## CaMg2Sb2 (P-3m1)
MACE-MPA-0+D3(BJ) (machine-learned potential) results
volume: 27.5 Å³ per atom
experiment: volume = 28.51 Å³/atom (diffraction)

## CaIn2Si2 (P4mm)
PBE+D3(BJ) results
volume: 27.4 Å³ per atom

## LiSbS2 (P4/mmm), under 4 GPa pressure
MACE-MPA-0 (machine-learned potential) results
volume: 18.9 Å³ per atom

## ZrTa3Nb4N8 (P3m1), under 9 GPa pressure
r²SCAN results
volume: 10.5 Å³ per atom